CaMgH₂N₂ (space group Pnnm) was studied in SOGGA, where its bulk modulus equals 97 GPa. GeSc₂Te₄ (space group R3m) was studied in DFT-r2SCAN, where its density of states within about 0.2 eV of the Fermi level equals 0.193 states/eV per atom. Nb2SO3 (space group Pm) was studied in rVV10, where its formation energy equals -2.05 eV per atom. When NbCrN (P4/nmm) is measured, the volume is 11.36 Å³/atom (diffraction). Within r²SCAN+SOC, Z-phase NbCrN is found to have a volume of 11.1 Å³ per atom. Cu₂ZnSiS₂Te₂ (space group C2) (+1.5% isotropic strain within the (001) plane) was studied in SCAN+rVV10, where its volume equals 21.8 Å³ per atom. Al (space group R-3m) was studied in DFT (LDA), where its density of states within about 0.4 eV of the Fermi level equals 0.245 states/eV per atom. Measurements on MgGa2Se4 (defect chalcopyrite-like, tetragonal, I-4) find a band gap of 2.96 eV (powder, 300 K, UV-Vis-NIR diffuse reflectance). MgGa₂Se₄ (space group P-42m) was studied in DFT-HSE06, where its calculated band gap equals 2.22 eV. Na₂LaBiSe₃S (space group Pm) was studied in DFT-r2SCAN, where its mean distance from S to its 6 nearest neighbours equals 2.952 Å and its mean distance from Se to its 6 nearest neighbours equals 3.018 Å. Within PET-MAD-S 1.6 (machine-learned potential), MgAl₂Se₄ (space group I-42m) is found to have a formation energy of -1.15 eV per atom. Within DFT-PBEsol, Sr₂BiI (space group R-3m) (remark: doubtful) is found to have a mean electronic relative permittivity of 7.593 and a long-wavelength refractive index (mean over directions) of 2.756. Li₂InBS₄ (space group I-4) was studied in rSCAN (remark: doubtful: it includes the strain energy of another functional's geometry), where its formation energy equals -1.01 eV per atom. In experiments on unstrained LiInTe2 (chalcopyrite, I-42d), the band gap is 1.46 eV. Within DFT-HSE06, LiInTe₂ (space group P-3m1) (under uniaxial strain of +1.5% in the [11-20] direction) is found to have a calculated smallest direct gap of 1.518 eV, an energy relative to the unstrained cell of 0.901 meV/atom and a uniaxial stress, positive in tension of 0.694 GPa. Within LAK, In2Ga3AlP6 (space group P-4m2) (remark: doubtful: it includes the strain energy of another functional's geometry) is found to have a formation energy of -0.54 eV per atom. Bi3Sb2Te (space group P-3m1) was studied in DFT (LDA), where its bulk modulus equals 59 GPa. Sr₂Fe₂OSe₂F₂ (space group I4/mmm) was studied in DFT-HSE06 (remark: doubtful), where its calculated band gap equals 1.79 eV. YSbO₄ (space group I4₁/a) was studied in HISS, where its lowest optical phonon at the zone centre (negative if imaginary) equals 106.2 cm⁻¹.